First-principles data

Task: estimate the AM05 result for LiCrTe<sub>2</sub> in P-3m1.
Answer: largest local spin magnetic moment μ<sub>spin</sub> 3.301 Bohr magnetons
Experiment gives it an ordered moment of 2.36 μB (for Cr, 4 K, neutron powder diffraction).

Task: estimate the GFN1-xTB (tight binding) result for ordered GaP<sub>0.25</sub>As<sub>0.75</sub> in Amm2.
Answer: V/N 24 Å³/atom